Simulation summary

Within HSE06@PBE, rock salt lithium chloride ((110) in-plane biaxial strain of +3%, no out-of-plane cell relaxation) is found to have a computed energy gap of 7.32 eV. In the lab, unstrained LiCl (Fm-3m) shows a band gap of 9.5 eV (approximate, exciton absorption not clearly separated, optical absorption). Within DFT-PBEsol, rock-salt BaTe (Fm-3m) (-2% biaxial strain in the (110) plane) is found to have a cell volume per atom of 40.9 Å³/atom. When unstrained BaTe (Fm-3m) is measured, the volume is 42.62 Å³/atom (diffraction). Within DFT-PBEsol, β1-trinickel silicide (under uniaxial strain of -1.6% in the [111] direction) (remark: doubtful) is found to have a bulk resistivity at room temperature of 35.8 μΩ·cm. In the lab, unstrained Ni3Si (Pm-3m) shows a resistivity of 90 μΩ cm (295 K, upper end of the range 80–90 quoted in a review's table). Within DFT-PBE, rock salt calcium sulfide is found to have a cell volume per atom of 23.3 Å³/atom. Experiment gives CaS (Fm-3m) a volume of 23.03 Å³/atom (diffraction). CaZn5 (P6/mmm) (on the lattice of CaCu5) was studied in DFT-PBEsol, where its DOS within ~0.2 eV of EF equals 0.291 states/eV per atom, its polarization-averaged intraband plasma energy equals 6.414 eV, its ab-plane unscreened plasma frequency equals 6.130 eV, its unscreened plasma frequency along c equals 6.947 eV, its orientationally averaged ρλ figure of merit equals 11.22 10⁻¹⁶ Ω m² and its ρ0λ within the basal plane equals 11.72 10⁻¹⁶ Ω m². Within DFT-PBEsol, φ-In2Ag is found to have a phonon resistivity ρph perpendicular to c at room temperature of 9.646 μΩ·cm, a ρc (phonon-limited, 300 K) of 10.94 μΩ·cm, an electron-phonon mass enhancement parameter λ of 0.613 and an electron mean free path (EMFP) at room temperature of 9.868 nm. cubic magnesium stannide (at p = 2 GPa) was studied in revPBE, where its lowest optical phonon frequency at Γ (imaginary shown as negative) equals 195.7 cm⁻¹. Ga2Li3 (#166) (sheared by +1.8% between the [0001] and [11-20] axes) was studied in DFT-PBE, where its DOS within ~0.2 eV of EF equals 0.180 states/eV per atom, its polarization-averaged intraband plasma energy equals 5.709 eV and its orientationally averaged ρλ figure of merit equals 15.23 10⁻¹⁶ Ω m². hexagonal lithium phosphide (#194) (biaxial ε∥ = -1%, (11-20) plane) was studied in DFT-PBE, where its computed min. direct gap equals 2.083 eV. Zn3Mo (#194) was studied in CHGNet 0.3.0 (machine-learned potential), where its cell volume per atom equals 14.6 Å³/atom. Within DFT-HSE06, ordered InSb0.5P0.5 (#115) (remark: doubtful: it includes the strain energy of another functional's geometry) is found to have a ΔE_mix vs. F-43m InP and F-43m InSb of 54.28 meV atom⁻¹. Within DFT-PBEsol, RuCoSi2 (P4/mmm) is found to have a lattice constant a of 2.875 angstrom, a length of lattice vector c of 5.525 angstrom, a mass density of 7.860 g/cm³ and a ⟨dNN⟩ of 2.434 angstrom. zinc blende gallium antimonide (#216) was studied in DFT-PBEsol, where its lattice constant a equals 6.113 angstrom, its mass density equals 5.567 g/cm³, its ⟨dNN⟩ equals 2.647 angstrom and its average bond length from Ga to its 4 closest atoms equals 2.647 angstrom. When it is measured, a = 6.096 Å (zincblende, 298 K) and the density is 5.62 g/cm³ (zincblende). Within DFT-r2SCAN, TiHf2CN2 (#164) is found to have a cell volume per atom of 11.2 Å³/atom. Within DFT-r2SCAN, ScLa3N (#221) is found to have an enthalpy of formation of -0.57 eV atom⁻¹. Within AM05, Sc3Pt2Au (P-3m1) is found to have a cell volume per atom of 17.8 Å³/atom.